Task: estimate the PET-OMAD-S (machine-learned potential) result for SrOs4Sb12 [Im-3] (remark: without LO-TO splitting).
Answer: ω_max(Γ) 195 1/cm

Q: What does DFT (PBE) give for Mg2SSe [#123] (+1.5% uniaxial strain along [110])?
A: The computed band-gap energy is 2.09 eV.

Task: estimate the DFT (PBE) result for the cadmium zinc scandium oxide CdZn2Sc2O6 [#160].
Answer: reciprocal of the direction-averaged inverse hole effective mass 0.888 m0

Task: estimate the r2SCAN meta-GGA result for Cd3Se2Te [#186].
Answer: theoretical density 5.565 g/cm^3, average nearest-neighbour interatomic distance 2.687 angstrom, a-axis length 4.441 angstrom and c-axis length 21.76 angstrom

Task: estimate the DFT (PBEsol) result for the Li-Ag compound LiAg [#221] (on the lattice of LiIn).
Answer: average nearest-neighbour interatomic distance 2.892 angstrom and avg. NN distance at the Ag site (8 neighbors) 2.892 angstrom

Task: estimate the DFT (PBE) result for HfTiTa2Si8 [Pm].
Answer: computed band-gap energy 0.00 eV

Task: estimate the PBE0@PBE result for the yttrium lutetium tantalum oxide YLuTa2O8 [#5].
Answer: computed band-gap energy 6.72 eV

Q: What does r2SCAN meta-GGA give for HfIr3 [Pm-3m]?
A: The theoretical density is 20.47 g/cm^3, the a-axis length is 3.942 angstrom and the avg. NN distance at the Ir site (12 neighbors) is 2.788 angstrom.
Experimentally, it has a = 3.933 Å.

Task: estimate the rev-vdW-DF2 result for PbGeO2 [#99].
Answer: E_f -1.23 eV/atom

Q: What does DFT (PBEsol) give for 6H-silicon carbide [#186] (started as P63mc (form 2)) (remark: without LO-TO splitting)?
A: The ω_max(Γ) is 933 1/cm.
In the lab, SiC (3-layer polytype, F-43m) shows a highest zone-centre phonon of 795 cm⁻¹ (Raman).

Task: estimate the rev-vdW-DF2 result for BaGeCl4 [#129].
Answer: me* 0.50 m0

Q: What does DFT (PBE) give for the indium gallium oxide InGaO3 [#8] (-1.2% uniaxial strain along [010])?
A: The computed lowest direct bandgap is 1.234 eV.
In experiments on unstrained InGaO3 (β-Ga2O3 type, C2/m), the band gap is 3.3 eV (approximate).

Task: estimate the MACE-MPA-0 (machine-learned potential) result for TiMoN2 [P-3m1].
Answer: bulk elastic modulus 341 GPa

Task: estimate the TPSS result for TiSiO4 [Cmmm].
Answer: me* 0.84 m0

Task: estimate the DFT (PBEsol) result for pseudobrookite ferric titanate.
Answer: cell volume per atom 11.3 A^3/atom
Experiment gives it a volume of 11.32 Å³/atom (diffraction).

Q: What does DFT (PBEsol) give for strontium magnesium tungstate (Sr2MgWO6) [#87] (at 20 GPa)?
A: The cell volume per atom is 11.0 A^3/atom.

Q: What does HSE06@PBE give for ZrO2 [P42/nmc] (-3% biaxial strain in the (100) plane)?
A: The computed lowest direct bandgap is 6.005 eV.
In the lab, ZrO2 (tetragonal, P42/nmc) shows a smallest direct gap of 5.87 eV (film, nanostructure, 5 nm layers in Al2O3 nanolaminate, Al2O3 absorption subtracted, optical transmission and reflection).

Task: estimate the DFT-LDA result for iron arsenic sulfide (FeAsS) [#14] (+2% biaxial strain in the (100) plane, other dimensions held).
Answer: computed lowest direct bandgap 0.835 eV
Measurements on unstrained FeAsS (P21/c) find a band gap of 0.78 eV.

Task: estimate the DFT (PBE) result for the Cd-Ti compound Cd3Ti [#225] (at 8 GPa).
Answer: computed band-gap energy 0.00 eV

Q: What does DFT (PBEsol) give for CaMnFeP2 [I-4m2] (remark: doubtful)?
A: The maximum site-projected spin moment is 0.347 Bohr magnetons.

Q: What does r2SCAN+rVV10 give for VN [P63mc] (on the lattice of MoN)?
A: The density of states within about 0.4 eV of the Fermi energy is 0.533 states/eV per atom.

Q: What does PBE+U give for Ni3PF12 [#229]?
A: The cell volume per atom is 13.9 A^3/atom.

Task: estimate the DFT (PBEsol) result for Sn3C2Ge [#186] (+3% biaxial strain in the (11-20) plane).
Answer: density of states within about 0.4 eV of the Fermi energy 0.249 states/eV per atom and mean in-plane stress σ∥ (positive = tensile) 4.564 GPa

Q: What does PET-MAD-S 1.6 (machine-learned potential) give for Sr2TiNbO6 [P4/mmm]?
A: The cell volume per atom is 12.6 A^3/atom.